1. Ga2S2Te in I41md: PET-OMat-S+D3(BJ) (machine-learned potential) (remark: without LO-TO splitting) top optical phonon 379 cm-1
2. HfZr5N6 in C2/m, +1% biaxial strain in the (100) plane: PBEsol volume 11.9 Å³/atom
3. 3C-SiC in F4̄3m: PBE theoretical band gap 1.36 eV; vs experimental value: band gap = 2.3 eV (β, sphalerite, 298 K)
4. ordered W₀.₅Mo₀.₅S₂ in Cm, -3.6% biaxial (100) strain at constant perpendicular cell length: PBE+D3(BJ) (remark: doubtful) mean electron mass 0.44 m_e
5. ordered Hf₀.₂₅Ti₀.₇₅O₂ in Immm: r²SCAN longest distance from Ti to its first shell of neighbours 2.031 Å
6. HgZn₂S₂Se in P3m1: HSE06 theoretical smallest direct gap 1.671 eV
7. V₃Se₄ in C2/m, (001) biaxial strain, ε = +2%: PBEsol net moment 0.29 μB/atom
8. tetragonal perovskite SrRuO₃ in I4/mcm, uniaxial [100] strain of +2.4%, laterally clamped: r²SCAN density of states within about 0.2 eV of the Fermi level 0.267 states/eV per atom, spin polarisation near the Fermi level -82.16 %, largest spin moment on one atom 1.444 μB, energy relative to the unstrained cell 5.557 meV/atom, uniaxial stress, positive in tension 6.353 GPa; vs experimental value: unstrained SrRuO3 (Pnma): ordered moment = 1.4 μB (for Ru, neutron powder diffraction)
9. Ru₂Co₃Cu₅ in P6̄m2, (101̄0) biaxial strain, ε = +1%: PBE density of states within about 0.2 eV of the Fermi level 0.829 states/eV per atom, spin polarisation near the Fermi level -14.68 %, largest spin moment on one atom 1.451 μB, energy relative to the unstrained cell 1.748 meV/atom, mean in-plane stress, positive in tension 2.869 GPa
10. B₂NP in Cmm2: LDA (remark: doubtful: it includes the strain energy of another functional's geometry) energy of formation -0.34 eV/atom
11. Pb₂FeNbO₆ in Pmm2, FM: PBEsol+U net moment 0.49 μB/atom
12. W3AlC2 in P63/mmc, on the lattice of Ta3AlC2: LDA theoretical band gap 0.00 eV